Calculated properties

KFeF3 in I4/mcm, no. 140
functional: GGA-PBEsol
density: 3.704 g/cm³
mean distance to the nearest neighbour: 2.208 Å
lattice constant a: 5.776 Å
lattice constant c: 8.168 Å
mean distance from the Fe site to its 6 nearest neighbours: 2.042 Å

Pb3S2Se in I4/mmm, no. 139
functional: HSE06@PBE
calculated smallest direct gap: 0.729 eV

elpasolite Cs2AgBiCl6, -1.2% equibiaxial strain in (111)
functional: DFT-LDA
volume: 28.9 Å³ per atom
experimental value: unstrained Cs2AgBiCl6 (Fm-3m): volume = 31.43 Å³/atom (293 K, diffraction)

Sr2ZrSnO6 in I4/m, no. 87
functional: GGA-PBE
volume: 14.0 Å³ per atom

LiInOTe in Pmm2, no. 25, -0.8% equibiaxial strain in (001)
functional: GGA-PBE
calculated band gap: 0.00 eV

3C-SiC
functional: non-SCC DFTB (tight binding)
volume: 10.5 Å³ per atom
experimental value: volume = 10.35 Å³/atom (diffraction)

GaCdInO4 in R3m, no. 160
functional: r²SCAN
density: 6.728 g/cm³
mean distance to the nearest neighbour: 2.036 Å
lattice constant a: 3.375 Å
lattice constant c: 27.09 Å
mean distance from the Ga site to its 5 nearest neighbours: 1.946 Å

WAs in I41md, no. 109
functional: PET-MAD-S 1.6 (machine-learned potential)
energy of formation: 0.17 eV per atom

Ni5CuSe6 in R-3, no. 148
functional: RPBE
remark: doubtful: it includes the strain energy of another functional's geometry
energy of formation: -0.12 eV per atom

ZnSiSe3 in Cm, at 2 GPa
functional: rVV10
hole mass (harmonic mean over directions): 0.484 m_e

Zn4GeBr4 in P-43m
functional: GGA-PBEsol
density: 4.568 g/cm³
mean distance to the nearest neighbour: 2.628 Å
lattice constant a: 6.194 Å
mean distance from the Zn site to its 5 nearest neighbours: 2.719 Å

RuNiSi2 in P4/mmm, no. 123
functional: GGA-PBEsol
volume: 11.7 Å³ per atom

WTe2, nanosheet
functional: GGA-PBEsol
lattice constant a: 3.428 Å
lattice constant b: 6.240 Å
mean distance to the nearest neighbour: 2.728 Å
height between the outermost atoms: 4.158 Å

C3Si in R3m
functional: HSE06@PBE
calculated band gap: 2.44 eV

cubic perovskite SrZrO3
functional: LAK
remark: doubtful: it includes the strain energy of another functional's geometry
energy relative to the Cmcm structure: 41.83 meV/atom

ZrPdSi2 in Pmn21, no. 31, under uniaxial strain of +1% in the [001] direction
functional: GGA-PBEsol
density of states within about 0.2 eV of the Fermi level: 0.277 states/eV per atom
energy relative to the unstrained cell: 0.959 meV/atom
uniaxial stress, positive in tension: 1.978 GPa

ordered W0.6Mo0.4 in C2/m, no. 12
functional: GGA-PBE
volume: 16.0 Å³ per atom

Sc3Al2InN6 in P31m, no. 157
functional: GGA-PBEsol
elastic constant C13: 126.4 GPa
elastic constant C33: 147.9 GPa
elastic constant C44: 71.88 GPa
Poisson's ratio (Hill average): 0.334
longitudinal speed of sound in a polycrystal: 7.394 km/s
transverse speed of sound in a polycrystal: 3.693 km/s

GeBi2S2Te2, nanosheet
functional: rSCAN
remark: doubtful
electron affinity: 5.13 eV

TaMoCN in R3m, no. 160
functional: LAK
energy of formation: -0.50 eV per atom

ordered Hf0.25Ti0.75Si in P21/m, no. 11, +1.5% equibiaxial strain in (001)
functional: GGA-PBE
density of states within about 0.4 eV of the Fermi level: 0.419 states/eV per atom
energy relative to the unstrained cell: 5.820 meV/atom
mean in-plane stress, positive in tension: 4.291 GPa

LiAsCr4O8 in I-4m2, +1% biaxial strain in the (001) plane
functional: GGA-PBEsol
net moment: 0.00 μB per atom

Bi2FeAlO6 in P4/mmm, no. 123
functional: PET-OMat-S (machine-learned potential)
volume: 11.1 Å³ per atom

SnMoS4 in P-6m2, no. 187
functional: vdW-DF-C09
energy of formation: -0.64 eV per atom